{"compound": "beta-TeO2", "space_group": "Pbca", "system": "temperature: 300, bands: hse06, carriers: holes, doping: 19", "measured": "optical gap = 3.7 eV (optical absorption)", "method": "derived from HSE06 and from r2SCAN's bands fitted to HSE06's (with spin-orbit coupling)", "theoretical band gap with spin-orbit coupling [eV]": 3.34}
{"compound": "hexagonal Sr-Yb-In compound SrYbIn₄", "space_group": "P-6m2", "method": "r²SCAN", "theoretical band gap [eV]": 0.0}
{"compound": "tetragonal AlCuI₂Cl₄", "space_group": "I-42m", "method": "r2SCAN+rVV10", "remark": "the magnetic order is undecided", "net moment [μB per atom]": 0.0}
{"compound": "tetragonal cesium gallium oxide (CsGaO₂)", "space_group": "I-42d", "method": "r2SCAN+rVV10", "density [g/cm³]": 5.57, "energy above competing phases [meV/atom]": -119, "cohesive energy [eV/atom]": 4.43}
{"compound": "K5BiMoO4", "space_group": "P21", "method": "r²SCAN", "remark": "without LO-TO splitting", "top optical phonon [cm⁻¹]": 920}
{"compound": "CaSnTe2", "space_group": "P4/mmm", "method": "r2SCAN, of the electrons alone, at long wavelengths", "birefringence": 0.373, "refractive index": 4.740}
{"compound": "tetragonal RbOCN", "space_group": "P4/mmm", "method": "r²SCAN", "highest vibration at Γ, without the longitudinal shift [cm⁻¹]": 2301, "strongest Raman line between 120 and 400 cm⁻¹ [cm⁻¹]": 175, "scattering efficiency of the strongest Raman line between 120 and 400 cm⁻¹ [10⁻⁹ per cm and steradian]": 0.3, "scattering efficiency of all the Raman lines between 120 and 400 cm⁻¹, longitudinal ones aside [10⁻⁹ per cm and steradian]": 0.3, "share of the strongest Raman line between 120 and 400 cm⁻¹ in the spectrum's area [%]": 0.0}
{"compound": "tetragonal Tc-Ru-Al compound TcRuAl₂", "space_group": "P4/nmm", "method": "GGA-PBEsol", "energy of formation [eV per atom]": -0.6}
{"compound": "orthorhombic mercury molybdenum oxide (HgMoO₄)", "space_group": "Pmn2₁", "measured": "HgMoO4 (C2/c): volume = 13.58 Å³/atom (diffraction)", "method": "r²SCAN", "volume [Å³ per atom]": 16}
{"compound": "cubic Fe-Rh-Zn compound FeRh₂Zn", "space_group": "Fm-3m", "method": "GGA-PBEsol", "phonon-limited resistivity at 300 K along the best direction [μΩ cm]": 7.79, "mean spin polarisation of a current that phonons alone scatter [%]": 48, "size of the mean spin polarisation of a current that phonons alone scatter [%]": 48, "largest spin polarisation along any direction of a current that phonons alone scatter [%]": 48}
{"compound": "tetragonal Li-Au compound LiAu₈", "space_group": "I4/mmm", "method": "r²SCAN", "logarithmic mean energy of the phonons that couple in r2SCAN [meV]": 8.1, "product of λ and the phonons' mean square energy [meV²]": 35}
{"compound": "orthorhombic barium zirconium oxide (Ba₃ZrO₅)", "space_group": "Amm2", "method": "HSE", "theoretical band gap [eV]": 4.2}
{"compound": "perovskite BaZrS3", "space_group": "Pnma", "method": "r2SCAN+rVV10", "volume [Å³ per atom]": 25}
{"compound": "Cu3Au-type InZr₃", "method": "r²SCAN", "share of sunlight that a flat surface absorbs [%]": 38, "plasmonic quality −ε1/ε2 at 532 nm": 0.15, "reflectance at 532 nm [%]": 56, "transmittance of daylight through a film 10 nm thick [%]": 21, "contrast of the reflectance between polarisations at 532 nm [points]": 0}
{"compound": "wurtzite GaP", "space_group": "P63mc", "method": "the Wannier-Mott model (on r2SCAN's masses and permittivity)", "radius of the exciton by the Wannier-Mott model [Å]": 43.6, "binding energy of the exciton by the Wannier-Mott model [eV]": 0.018}
{"compound": "monoclinic HgHSO₄", "space_group": "P2₁/c", "method": "the Bethe-Salpeter equation (on r2SCAN's bands)", "total oscillator strength of the first bright exciton [per nm³]": 4.12, "height of the lowest singlet exciton above the lowest triplet [meV]": 1010.4, "best-polarised oscillator strength of the first bright exciton [per nm³]": 12.4, "binding energy of the lowest singlet exciton by the Bethe-Salpeter equation [eV]": 1.081, "height of the first bright exciton above the lowest singlet [meV]": 0.000, "separation of the lowest singlet from the first that isn't dark [meV]": 0.000}
{"compound": "filled skutterudite Os₄CeP₁₂", "method": "r²SCAN", "energy of formation [eV per atom]": -0.7}
{"compound": "orthorhombic ruthenium palladium arsenide (RuPdAs₄)", "space_group": "Fdd2", "method": "GGA-PBEsol", "volume [Å³ per atom]": 18}
{"compound": "langasite-type TaGa₃Ca₃Si₂O₁₄", "method": "an optimally tuned hybrid (PBE-based)", "tuned share of exact exchange at short range [%]": 34.4, "spread of the Wannier function that it's tuned on [Å²]": 0.97}
{"compound": "ScSb2S4I", "space_group": "C2/m", "system": "no spin", "method": "r2SCAN+rVV10", "energy of formation [eV per atom]": -0.9}
{"compound": "Hg6TaTe4F9", "space_group": "P3m1", "method": "r²SCAN", "energy of formation [eV per atom]": -1.7}
{"compound": "ZrGeTe4", "space_group": "Cmc21", "method": "HSE", "theoretical least direct gap [eV]": 0.86}
{"compound": "KNbO2F2", "space_group": "P21/m", "system": "gap: HSE06, wavelength: 589, thickness: 500", "method": "r2SCAN+rVV10 with independent particles and HSE06's gap", "electronic permittivity by independent particles": 2.90}
{"compound": "Ba2Ge3AsF2", "space_group": "P4mm", "system": "wavelength: 633, thickness: 10", "method": "PBEsol, from the optical spectrum", "plasma energy of the free electrons [eV]": 4.57}